Calculated properties

PET-OMat-S (machine-learned potential) gives Si3Ge2Sn (space group P3m1) (-1.6% uniaxial strain along [0001]) an atomic volume of 23.5 Å³/atom.

PBEsol gives TlSe-type In<sub>0.5</sub>Ga<sub>0.5</sub>Se (space group I4/mcm) (remark: doubtful) a frequency of the lowest Γ-point optical mode (negative values denote imaginary frequencies) of -37.57 cm⁻¹.

PBEsol gives orthorhombic Al<sub>3</sub>Nb<sub>2</sub>TaTi<sub>3</sub>W<sub>3</sub> (space group Imm2) (ε<sub>biax</sub> = -1% in the (001) plane) a calculated energy band gap of 0.00 eV.

r²SCAN+D3(BJ) predicts that In2TaNbO8 (space group P2) (+1.5% biaxial strain in the (010) plane) has a strain energy per atom of 5.083 meV atom⁻¹ and an average of the two in-plane principal stresses (tension taken as positive) of 4.505 GPa.

r2SCAN gives monoclinic AlPdTe<sub>4</sub> (space group C2/m) (-2.4% biaxial (001) strain at constant perpendicular cell length) a ⟨d<sub>NN</sub>⟩ of 2.701 Å, a shortest Te nearest-neighbour distance of 2.667 Å and a d<sub>max</sub> from Te to its first coordination shell of 2.759 Å.

LAK predicts that rhombohedral MoP<sub>3</sub>TaW (space group R3) has an enthalpy of formation of -0.61 eV atom⁻¹.

TM gives Zr4HfRu (space group P4/mmm) an enthalpy of formation of -0.18 eV atom⁻¹.

Experimentally, CrSi2 (P6222) at ambient pressure has a band gap of 0.35 eV. evGW@r²SCAN predicts that C40 CrSi<sub>2</sub> (space group P6<sub>2</sub>22) (at 15 GPa) has a calculated energy band gap of 0.58 eV.

PET-OMAD-S (machine-learned potential) predicts that tetragonal BeLi<sub>2</sub>Se<sub>4</sub>Sn (space group I-4) has an enthalpy of formation of -0.81 eV atom⁻¹.

SevenNet-l3i5 (machine-learned potential) gives trigonal C<sub>4</sub>Nb<sub>2</sub>SiTi (space group P3m1) (uniaxially strained by +0.8% along [11-20]) (remark: without LO-TO splitting) a top zone-centre optical mode of 776 cm⁻¹.

MACE-MPA-0 (machine-learned potential) gives rhombohedral PbSTe<sub>3</sub>Zn<sub>3</sub> (space group R3m) a single-crystal elastic constant C11 of 56.53 GPa, a single-crystal elastic constant C12 of 30.33 GPa, a single-crystal elastic constant C13 of 24.16 GPa, a single-crystal elastic constant C33 of 75.31 GPa and a single-crystal elastic constant C44 of -4.13 GPa.

BLYP gives tetragonal ordered Sr<sub>0.5</sub>Ca<sub>1.5</sub>Zn (space group P4mm) a single-crystal elastic constant C33 of 39.00 GPa, a single-crystal elastic constant C44 of 17.48 GPa, a ν<sub>H</sub> of 0.263, a v<sub>L</sub> (polycrystal) of 4.038 km s⁻¹, a transverse wave speed c<sub>T</sub> in a polycrystalline solid of 2.289 km s⁻¹ and a Debye temperature (elastic) of 239.1 K.